Computed values

Q: What does DFT-PBE give for Fe3Pt2Ni3 (Pmmm, No. 47) (+1% biaxial strain in the (010) plane, other dimensions held)?
A: The density of states within about 0.2 eV of the Fermi energy is 0.654 states/eV per atom, the spin polarization near the Fermi level is -48.18 % and the max. atomic spin moment ms is 2.973 μB.

Task: estimate the LAK result for MnFePtPd9 (P3m1).
Answer: calculated VBM–CBM gap 0.00 eV

Task: estimate the PBE+D3(BJ) result for TaMoS4 (P-6m2) (+2% biaxial strain in the (0001) plane).
Answer: strain along the (0001) plane normal -0.449 %

Task: estimate the SCAN result for CdMg3S2Se2 (P3m1, No. 156) (remark: doubtful: it includes the strain energy of another functional's geometry).
Answer: enthalpy of formation -1.35 eV atom⁻¹

Q: What does DFT-PBEsol give for Y3C2Br (P-3m1) (-1.5% biaxial strain in the (0001) plane)?
A: The energy difference ΔE with respect to the unstrained lattice is 6.847 meV atom⁻¹ and the mean in-plane stress (negative in compression) is -3.541 GPa.

Task: estimate the DFT-PBEsol result for GaAlInP3 (P3m1, No. 156).
Answer: enthalpy of formation -0.37 eV atom⁻¹

Task: estimate the PET-OMAD-S+D3(BJ) (machine-learned potential) result for Cd6S5Se (P-4m2, No. 115).
Answer: mean atomic volume 24.5 Å3/atom

In experiments on AlAs (zincblende, F-43m), the density is 3.74 g/cm³ (300 K).
Task: estimate the DFT-PBE result for rocksalt AlAs (Fm-3m, No. 225).
Answer: lattice constant a 5.306 Å, density 4.531 g/cm^3 and mean nearest-neighbour (NN) spacing 2.653 Å

Task: estimate the DFT-PBEsol result for a 2D form of ZrSSe (+0.8% biaxial strain in its plane) (remark: doubtful).
Answer: IP 5.81 eV

In experiments on Mn2P2O7 (C2/m), the volume is 11.45 Å³/atom (diffraction).
Task: estimate the DFT (LDA) result for Mn2P2O7 (C2/m, No. 12) (started as C2/m).
Answer: mean atomic volume 11.0 Å3/atom

Q: What does DFT-PBEsol give for NbZrSi2O8 (I-4m2, No. 119) (+2.4% uniaxial strain along [001])?
A: The density of states within about 0.4 eV of the Fermi energy is 0.267 states/eV per atom, the energy difference ΔE with respect to the unstrained lattice is 7.248 meV atom⁻¹ and the σ_uniaxial (tensile > 0) is 8.938 GPa.

Task: estimate the PET-OMAD-S (machine-learned potential) result for Cd2SeTe (P3m1, No. 156) (-3% uniaxial strain along [1-100], other dimensions held).
Answer: energy difference ΔE with respect to the unstrained lattice 5.601 meV atom⁻¹ and σ_uniaxial (tensile > 0) -1.948 GPa

Q: What does DFT-PBEsol give for InAl2AsP2 (Cm) (remark: doubtful)?
A: The electron effective mass is 0.33 mₑ.

Q: What does HSE06@PBE give for MoSSe (P-6m2, No. 187) (-2.4% uniaxial strain along [1-100])?
A: The calculated direct gap Eg,dir is 1.483 eV.

Q: What does DFT-PBEsol give for ZrPbH3 (Cmcm, No. 63) (remark: doubtful: it includes the strain energy of another functional's geometry)?
A: The enthalpy of formation is -0.17 eV atom⁻¹.

Q: What does HSE06@PBE give for LaPb2NbO6 (Amm2, No. 38) (+1.5% biaxial strain in the (001) plane)?
A: The calculated VBM–CBM gap is 3.98 eV.